LDA run on GaGe2SbS5 (space group P3m1) finished: theoretical band gap = 0.00 eV
HSE03 run on Sb10Te3 (space group R-3m) finished: theoretical band gap = 0.00 eV
GLLB-SC run on iron diboride (space group Pnma) finished: theoretical band gap = 0.77 eV
r2SCAN run on Ti3HfCN3 (space group Amm2) finished: theoretical band gap = 0.00 eV
HSEsol run on CsCu2Br3 (space group Cmcm), pressurized to 1 GPa finished: theoretical band gap = 3.04 eV; vs experimental value: CsCu2Br3 (Cmcm) at ambient pressure: optical gap 3.89 eV (powder, photoluminescence excitation peak at room temperature)
LDA run on RuPtNiSi6 (space group P3m1) finished: theoretical band gap = 0.00 eV
rev-vdW-DF2 run on ScTaN2F2 (space group P-4m2), same cell size and shape as YTaN2F2 finished: theoretical band gap = 2.25 eV
PBE run on hafnium disulfide (space group Fd-3m), (111)-plane biaxial strain: -2% finished: theoretical band gap = 0.51 eV; vs experimental value: unstrained HfS2 (phase not stated): band gap 2.0 eV (bulk)
HSE06+D3(BJ) run on MgSnO2 (space group P4mm), pressurized to 4 GPa finished: theoretical band gap = 1.61 eV
HSEsol run on aluminum nitride, (10-10)-plane biaxial strain: -0.8% finished: theoretical band gap = 5.87 eV; vs experimental value: unstrained AlN (wurtzite, P63mc): band gap 6.2 eV (298 K)
HSE06@PBE run on Ba2OCl2 (space group Cmmm), same cell size and shape as Ba2OBr2 finished: theoretical band gap = 4.65 eV
B3LYP run on ordered ZnS0.75Se0.25 (space group Pm) finished: theoretical band gap = 3.25 eV
PBE run on 3R-CaSi2 (space group R-3m), -2.4% biaxial strain in the (0001) plane finished: theoretical band gap = 0.00 eV; vs experimental value: unstrained CaSi2 (3-layer polytype, R-3m): band gap 0 eV (metallic, no gap)
HSE06@PBE run on N-phase sodium niobate finished: theoretical band gap = 4.57 eV; vs experimental value: NaNbO3 (Pbcm): band gap 3.48 eV
rSCAN run on Ga3NPAs (space group Imm2) finished: theoretical band gap = 0.23 eV
LDA run on Cs2PdF6 (space group Fm-3m) finished: theoretical band gap = 2.25 eV